First-principles data

DFT (r2SCAN) predicts that the (013) surface of LiBa2SrGaP2H2S (space group Pmm2) (remark: may be polar) has a surface energy γ of 0.56 J m-2.
DFT (r2SCAN) predicts that orthorhombic WPd₂ (space group #71) has a density ρ of 14.81 g/cc, a cohesive energy (E_coh) of 5.43 eV/atom and a D(EF) of 0.55 per eV per atom.
DFT (r2SCAN) predicts that the (2̄11) surface plane of triclinic Mg₈Ni₃Mn₂O₁₃ (space group #1) has a surface energy γ of 1.02 J m-2.
DFT (r2SCAN) gives hexagonal Li₄Al₃NbO₈ (space group #194) a density ρ of 4.07 g/cc, an energy relative to competing phases of 8 meV per atom and a cohesive energy (E_coh) of 5.76 eV/atom.
Experimentally, ZrB12 (Fm-3m) has a volume of 7.82 Å³/atom (293 K, diffraction). DFT (r2SCAN) predicts that cubic zirconium dodecaboride (ZrB₁₂) (space group #225) has a volume of 7.8 Å³/atom.
DD-RSH-CAM with spin-orbit coupling predicts that orthorhombic K₂LiSi₄As₅Te₂ (space group #36) has a calculated lowest direct band-to-band transition energy minus band gap in DD-RSH-CAM of 0.42 eV.
hybrid DFT (HSE06) gives Cd2InAsS2 (space group Cmc21) a calculated direct band gap of 1.51 eV, a calculated band-gap energy (incl. SOC) of 1.45 eV, a density ρ of 4.99 g/cc and an energy relative to competing phases of 35 meV per atom.
DFT (r2SCAN) predicts that the (100) surface plane of NaCl-type calcium telluride has a surface energy γ of 0.35 J m-2.
DFT (r2SCAN) gives orthorhombic CuBeSi₃ (space group #25) (treated as non-magnetic) a volume of 15.9 Å³/atom.
hybrid DFT (HSE06) predicts that monoclinic tribarium tungstate (Ba₃WO₆) (space group #14) (temperature: 300) has a highest principal lattice thermal conductivity at 300 K from the Peierls–Boltzmann equation with the HSE06 hybrid functional of 0.86 W/mK, an average isotopically pure lattice thermal conductivity at 300 K (BTE, HSE06) of 0.76 W/mK, a four-phonon scattering fraction for heat-carrying phonons at 300 K (BTE, HSE06) of 14.6 %, a mean free path above which phonons carry half of the heat at 300 K (Boltzmann transport, HSE06) of 1.2 nm, a phonon thermal conductivity along a at 300 K from the BTE with HSE06 force constants of 0.70 W/mK and a lattice thermal conductivity κb at 300 K from HSE06 BTE calculations of 0.86 W/mK.
Meep, on r2SCAN with the gap of HSE06 gives trigonal CsTi₂SbO₆ (space group #147) a 193 nm extinction ratio as a wire-grid polarizer of 38.8 dB and a wire-grid transmission for the passed polarisation at 193 nm of 28 %.
DFT (r2SCAN) gives tetragonal WRe (space group #131) a density ρ of 19.89 g/cc, an energy relative to competing phases of 76 meV per atom, a cohesive energy (E_coh) of 7.69 eV/atom and a D(EF) of 0.84 per eV per atom.
r2SCAN+U predicts that monoclinic nickel dichromate (NiCr₂O₇) (space group #14) has a net magnetization of 0.20 μ_B/atom.
perturbation theory (r2SCAN) gives TiO2-II (space group Pbcn) (temperature: 300, bands: hse06, carriers: holes, doping: 19) an optical dielectric constant (AMSET input) of 6.7.
hybrid DFT (HSE06) predicts that orthorhombic CrMoN₄ (space group #59) has a calculated E_gap of 0.93 eV.
Boltzmann equation in r2SCAN gives B-type gadolinium(III) oxide a wave-like tunneling fraction of the lattice thermal conductivity at 300 K from the Boltzmann transport equation with r2SCAN of 16.80 % and an average frequency-normalised phonon broadening at 300 K at the r2SCAN level of 5.1 %.